HSE06 predicts that the (100) surface of Ni5O8 in C2/m (13.5 Å film) (remark: not the ground state) has an IP of 6.4 eV. HSE06 predicts that the (11-20) surface of PrAlH6 in R-3m (6.3 Å film) has an IP of 6.2 eV. PBEsol gives the (10-10) facet of 2H-CuAlO2 (slab thickness = 7.4 Å) an IP of 4.8 eV. r²SCAN+D3(BJ)-ATM predicts that the (010) facet of orthorhombic YGe2NbO6 in Amm2 (slab thickness = 6.2 Å) has an IP of 6.5 eV. N12-SX predicts that the (100) facet of tetragonal K4AgCl5 in I4 (slab thickness = 4.8 Å) has an IP of 5.7 eV. PBEsol predicts that the (10-10) facet of trigonal Pb2CdSe3 in P-3m1 (slab thickness = 10.9 Å) has an IP of 4.9 eV. optB86b-vdW predicts that the (100) surface of AgBGeO4 in I-4 (9.7 Å film) has an IP of 5.6 eV. PBEsol gives the (110) facet of cubic Fr3IrF6 in Fm-3m (slab thickness = 6.8 Å) (remark: doubtful: the cells may differ in a second way, such as a distortion that only some of them made, so their differences needn't come from the stated change) an IP of 3.1 eV. r²SCAN gives the (100) facet of monoclinic Cd5S2Se3 in C2 (slab thickness = 18.9 Å) an IP of 6.0 eV. HSE03 predicts that the (110) facet of monoclinic RbLiZnO2 in C2/m (slab thickness = 12.7 Å) has an IP of 3.9 eV. MS0 predicts that the (100) facet of tetragonal SnS in I4/m (slab thickness = 16.6 Å) has an IP of 5.3 eV. Experimentally, SnS (orthorhombic (GeS-type, Pnma)) has an ionisation energy of 4.87 eV ((100) face, XPS secondary cut-off). r²SCAN gives the (11-20) facet of rhombohedral InAl4P4As in R3m (slab thickness = 7.9 Å) an IP of 5.8 eV. r²SCAN predicts that a two-dimensional crystal of monoclinic CoSbS3 in C2/m (1L) has an IP of 5.2 eV. PBEsol gives the (11-20) facet of hexagonal SrAuAs in P6_3/mmc (slab thickness = 8.9 Å) an IP of 3.8 eV. HSE06@PBE gives the (010) surface of SnSiO4 in Cmmm (9.7 Å film) an IP of 8.3 eV. PBEsol+SOC gives the (110) facet of orthorhombic BaAg2SiSe2Te2 in Fmm2 (slab thickness = 14.5 Å) an IP of 5.0 eV. rVV10 predicts that a sheet of CaPb2O2Cl2 in C2/m (1 layer) has an IP of 6.2 eV. SCAN+rVV10 predicts that the (11-20) facet of rhombohedral RbLaS2 in R-3m (slab thickness = 4.3 Å) has an IP of 5.0 eV. PBEsol gives the (010) facet of monoclinic GaAl3P2Sb2 in Cm (slab thickness = 4.1 Å) an IP of 5.4 eV. HISS gives the (101) surface of Tl2MnCl2Br4 in I4/mmm (22.8 Å film) an IP of 7.6 eV. HSE06 gives the (11-20) facet of trigonal Ce2N2Se in P-3m1 (slab thickness = 7.8 Å) an IP of 4.8 eV. r²SCAN predicts that the (110) facet of orthorhombic CaY2Se4 in Imma (slab thickness = 5.8 Å) has an IP of 5.6 eV. TASK gives the (10-10) facet of β-SrCN2 in R-3m (slab thickness = 6.8 Å) an IP of 5.0 eV. r²SCAN+rVV10 predicts that the (010) facet of monoclinic HgZn2Se3 in Cc (slab thickness = 12.3 Å) has an IP of 5.8 eV. HSE06 predicts that the (010) facet of double perovskite Sr2InReO6 (slab thickness = 8.6 Å) has an IP of 4.9 eV. AM05 gives the (100) facet of monoclinic Pb6S5Te in C2/m (slab thickness = 10.4 Å) an IP of 3.9 eV. HSE06 gives the (100) facet of tetragonal HoVO4 in I4_1/amd (slab thickness = 3.6 Å) an IP of 8.1 eV. LDA predicts that the (001) facet of monoclinic CsZnI3 in C2/m (slab thickness = 12.3 Å) has an IP of 5.4 eV. HSE06 predicts that the (100) facet of monoclinic Rb2HOCl in P2_1/m (slab thickness = 12.5 Å) has an IP of 5.2 eV. rev-vdW-DF2 gives a two-dimensional crystal of monoclinic Sn4PtS10 in C2/m (1L) an IP of 6.6 eV. HSEsol gives the (100) facet of tetragonal NaH3ZnO3 in P4_2bc (slab thickness = 10.7 Å) an IP of 6.6 eV. BEEF-vdW predicts that the (100) facet of tetragonal CdSn4Te5 in I4/mmm (slab thickness = 8.8 Å) has an IP of 4.7 eV.